{"formula": "B2 W0.5Mo0.5", "sg": "Pm-3m", "xc": "DFT-PBEsol", "volume per atom [Å³ per atom]": 15.5}
{"formula": "Cr3Si-type Nb3Sb", "case": "at 3 GPa", "xc": "DFT-PBEsol", "volume per atom [Å³ per atom]": 17.7, "observed": "Nb3Sb (Pm-3n) at ambient pressure: volume = 18.24 Å³/atom (diffraction)"}
{"formula": "CuLaSe2", "sg": "R-3m", "xc": "DFT-PBEsol", "volume per atom [Å³ per atom]": 32.6, "observed": "CuLaSe2 (P21/c): volume = 23.06 Å³/atom (diffraction)"}
{"formula": "B2 RuZr", "case": "at 4 GPa", "xc": "DFT-PBE", "volume per atom [Å³ per atom]": 17.1, "observed": "RuZr (Pm-3m) at ambient pressure: volume = 17.21 Å³/atom (diffraction)"}
{"formula": "AuBaP", "sg": "P63/mmc", "xc": "PET-OMAD-S (machine-learned potential)", "volume per atom [Å³ per atom]": 24.9}
{"formula": "AgSn", "sg": "I41/amd", "xc": "DFT-PBEsol", "volume per atom [Å³ per atom]": 20.9}
{"formula": "AuCu3-type In3Sc", "sg": "Pm-3m", "xc": "PET-OMAD-S (machine-learned potential)", "volume per atom [Å³ per atom]": 22.0, "observed": "volume = 22.18 Å³/atom (diffraction)"}
{"formula": "zinc-blende AlP", "case": "(001) in-plane biaxial strain of +1%", "xc": "GFN1-xTB (tight binding)", "volume per atom [Å³ per atom]": 21.7}
{"formula": "half-Heusler IrTiSb", "xc": "DFT (LDA)", "volume per atom [Å³ per atom]": 18.5}
{"formula": "ScInAlN3", "sg": "P3m1", "xc": "PET-MAD-S 1.6 (machine-learned potential)", "volume per atom [Å³ per atom]": 10.7}
{"formula": "rhombohedral AlLaO3", "sg": "R-3c", "case": "(0001) in-plane biaxial strain of +1%", "xc": "DFT-PBEsol", "volume per atom [Å³ per atom]": 11.0, "observed": "unstrained AlLaO3 (R-3c): volume = 11.05 Å³/atom (diffraction)"}
{"formula": "NiYSb", "sg": "F-43m", "case": "at 3 GPa", "xc": "DFT-PBEsol", "volume per atom [Å³ per atom]": 20.0, "observed": "NiYSb (F-43m) at ambient pressure: volume = 20.96 Å³/atom (diffraction)"}
{"formula": "antifluorite K2Se", "case": "at 1 GPa", "xc": "PET-OMAD-S+D3(BJ) (machine-learned potential)", "volume per atom [Å³ per atom]": 33.0, "observed": "K2Se (Fm-3m) at ambient pressure: volume = 37.69 Å³/atom (diffraction)"}
{"formula": "Ta3Rh", "sg": "Pm-3m", "xc": "DFT-PBEsol", "volume per atom [Å³ per atom]": 16.7}
{"formula": "hcp Hf", "sg": "P63/mmc", "case": "at 1.5 GPa", "xc": "DFT-PBE", "volume per atom [Å³ per atom]": 22.3, "observed": "Hf (P63/mmc) at ambient pressure: volume = 22.35 Å³/atom (diffraction)"}
{"formula": "AlWB MAB phase", "xc": "rev-vdW-DF2", "volume per atom [Å³ per atom]": 11.6}
{"formula": "HfPtSi", "sg": "F-43m", "xc": "DFT-PBEsol", "volume per atom [Å³ per atom]": 18.4, "observed": "HfPtSi (Pnma): volume = 15.91 Å³/atom (diffraction)"}
{"formula": "hexagonal LiO", "sg": "P63/mmc", "xc": "BLYP+D3(BJ)", "volume per atom [Å³ per atom]": 7.8, "observed": "volume = 8.37 Å³/atom (diffraction)"}
{"formula": "delta-Ni2Al3", "xc": "SevenNet-0 (machine-learned potential)", "volume per atom [Å³ per atom]": 13.8}
{"formula": "ordered Sc0.5In0.5N", "sg": "P4/mmm", "case": "(001) in-plane biaxial strain of -2%", "xc": "DFT-PBEsol", "volume per atom [Å³ per atom]": 11.6}
{"formula": "hcp Zn", "xc": "PET-OMAD-S (machine-learned potential)", "volume per atom [Å³ per atom]": 14.2, "observed": "volume = 15.21 Å³/atom (diffraction)"}
{"formula": "antifluorite Rb2S", "sg": "Fm-3m", "case": "at 6 GPa", "xc": "PET-OMat-S (machine-learned potential)", "volume per atom [Å³ per atom]": 31.8, "observed": "Rb2S (Fm-3m) at ambient pressure: volume = 37.31 Å³/atom (diffraction)"}
{"formula": "ordered Ti0.5Zr0.5N", "sg": "P-6m2", "xc": "DFT-PBE", "volume per atom [Å³ per atom]": 11.0}
{"formula": "hcp Os", "xc": "DFT-r2SCAN", "volume per atom [Å³ per atom]": 14.0, "observed": "volume = 13.99 Å³/atom (diffraction)"}
{"formula": "Ca2N", "sg": "R-3m", "xc": "DFT-PBE", "volume per atom [Å³ per atom]": 23.7, "observed": "volume = 24.02 Å³/atom (298 K, diffraction)"}
{"formula": "In2CuAg", "sg": "P3m1", "xc": "DFT-PBEsol", "volume per atom [Å³ per atom]": 19.2}
{"formula": "AlAg", "sg": "P213", "xc": "DFT-PBE", "volume per atom [Å³ per atom]": 17.2, "observed": "AlAg (R-3m): volume = 17.18 Å³/atom (diffraction)"}
{"formula": "AuAg2Sn", "sg": "P3m1", "xc": "DFT-r2SCAN", "volume per atom [Å³ per atom]": 19.5}
{"formula": "NaCl-type SrS", "xc": "PET-MAD-S 1.6+D3(BJ) (machine-learned potential)", "volume per atom [Å³ per atom]": 27.2, "observed": "volume = 27.14 Å³/atom (diffraction)"}
{"formula": "Al2Ti", "sg": "Cmcm", "xc": "DFT (LDA)", "volume per atom [Å³ per atom]": 15.4, "observed": "Al2Ti (Cmmm): volume = 16.09 Å³/atom (diffraction)"}
{"formula": "antiperovskite Ca3NSb", "xc": "PET-OMAD-S (machine-learned potential)", "volume per atom [Å³ per atom]": 22.1, "observed": "volume = 22.87 Å³/atom (diffraction)"}
{"formula": "Pd", "sg": "Fm-3m", "case": "(001) in-plane biaxial strain of -3%", "xc": "GFN1-xTB (tight binding)", "volume per atom [Å³ per atom]": 15.7, "observed": "unstrained Pd (Fm-3m): volume = 14.75 Å³/atom (diffraction)"}